r2SCAN+U predicts that Fe5Rh3O12 (iron rhodium oxide) (space group P1, No. 1) has a theoretical minimum direct band gap of 1.07 eV.
hybrid DFT (HSE06) gives AgAuS (silver gold sulfide) (space group Fddd, No. 70) a theoretical minimum direct band gap of 1.65 eV.
HSEsol predicts that LaCsPo2 (space group R3m, No. 160) has a theoretical minimum direct band gap of 2.49 eV, a ρ of 6.41 g/cm^3 and an E_hull (compound itself excluded from the hull) of 14 meV/atom.
r2SCAN+rVV10 predicts that AgBi3Te4Br2 (space group C2/m) has a theoretical minimum direct band gap of 1.26 eV.
DFT-PBE predicts that LuYB2O6 (space group P21, No. 4) has a theoretical minimum direct band gap of 5.07 eV.
DFT-PBE gives SrCa5Sn3 (space group Cccm) a theoretical minimum direct band gap of 0.56 eV.
r2SCAN+D4 predicts that SiPNH6 (space group P-1, No. 2) has a theoretical minimum direct band gap of 3.67 eV.
hybrid DFT (HSE06) gives Ni2CoF6 (nickel cobalt fluoride) (space group P42/mnm, No. 136) a theoretical minimum direct band gap of 5.19 eV.
DFT (r2SCAN) predicts that NaAgPb2F6 (sodium silver lead fluoride) (space group R3, No. 146) has a theoretical minimum direct band gap of 3.75 eV.
r2SCAN+U predicts that Li3Ni3OF7 (space group R3m) has a theoretical minimum direct band gap of 3.96 eV.
hybrid DFT (HSE06) gives Pb2HfO4 (lead hafnium oxide) (space group Aea2, No. 41) a theoretical minimum direct band gap of 3.20 eV.
DFT (r2SCAN) predicts that Na2BeH4 (sodium beryllium hydride) (space group Fddd, No. 70) has a theoretical minimum direct band gap of 5.52 eV.
hybrid DFT (HSE06) gives NaScTi2O6 (sodium scandium titanium oxide) (space group R3, No. 146) a theoretical minimum direct band gap of 4.95 eV.
hybrid DFT (HSE06) predicts that Rb2OsF6 (space group P-3m1) has a theoretical minimum direct band gap of 2.33 eV.
hybrid DFT (HSE06) gives NaSnP (sodium tin phosphide) (space group P63mc, No. 186) a theoretical minimum direct band gap of 1.70 eV.
hybrid DFT (HSE06) gives HgAl2CrF8 (mercury aluminum chromium fluoride) (space group Cmmm, No. 65) a theoretical minimum direct band gap of 3.39 eV and a ρ of 4.15 g/cm^3.
hybrid DFT (HSE06) gives PdF4 (space group Pna21) a theoretical minimum direct band gap of 3.04 eV.
HSE06+D3 predicts that Nb4O5I10 (space group C2, No. 5) has a theoretical minimum direct band gap of 1.45 eV, a theoretical energy gap including spin-orbit interaction of 1.34 eV, a ρ of 5.21 g/cm^3 and an E_hull (compound itself excluded from the hull) of 32 meV/atom.
hybrid DFT (HSE06) gives Ag2CdO2 (space group P41212) a theoretical minimum direct band gap of 1.08 eV, a ρ of 7.15 g/cm^3 and an E_hull (compound itself excluded from the hull) of 18 meV/atom.
r2SCAN+rVV10 predicts that Rb2PtBr4 (space group P4/mmm) has a theoretical minimum direct band gap of 1.81 eV.
hybrid DFT (HSE06) gives Mn2OCl2 (space group Fdd2, No. 43) a theoretical minimum direct band gap of 4.11 eV and a ρ of 3.53 g/cm^3.
hybrid DFT (HSE06) gives BaZrTeO6 (space group P-6c2) a theoretical minimum direct band gap of 4.35 eV.
hybrid DFT (HSE06) gives argyrodite Li6O5PCl a theoretical minimum direct band gap of 7.29 eV.
hybrid DFT (HSE06) predicts that MgSnN2 (magnesium tin nitride) (space group Pmc21, No. 26) has a theoretical minimum direct band gap of 2.13 eV. Experimentally, MgSnN2 (alloy, Fm-3m) has a band gap of 2.3 eV.
hybrid DFT (HSE06) gives YRbTeS (space group P-3m1, No. 164) a theoretical minimum direct band gap of 2.35 eV.
hybrid DFT (HSE06) predicts that Rb3Cu2Ti2Cl13 (rubidium copper titanium chloride) (space group Pmm2, No. 25) has a theoretical minimum direct band gap of 1.18 eV.
hybrid DFT (HSE06) gives CoMnO2 (cobalt manganese oxide) (space group P21/c, No. 14) a theoretical minimum direct band gap of 2.10 eV, a ρ of 4.60 g/cm^3 and an E_hull (compound itself excluded from the hull) of 30 meV/atom.
hybrid DFT (HSE06) predicts that Rb2(OH)2·H2O (space group Imm2, No. 44) has a theoretical minimum direct band gap of 5.64 eV.
r2SCAN+U predicts that NiFeF5 (nickel iron fluoride) (space group C2, No. 5) has a theoretical minimum direct band gap of 2.81 eV.
r2SCANh gives HgK2SiO4 (space group I-4, No. 82) a theoretical minimum direct band gap of 3.62 eV, a ρ of 4.87 g/cm^3 and an E_hull (compound itself excluded from the hull) of 38 meV/atom.
r2SCAN+U+rVV10 gives MnBr2 (manganese bromide) (space group P-3m1, No. 164) a theoretical minimum direct band gap of 3.59 eV.
hybrid DFT (HSE06) predicts that CaPr2S4 (calcium praseodymium sulfide) (space group I-42d, No. 122) (remark: 4f levels left out) has a theoretical minimum direct band gap of 2.86 eV.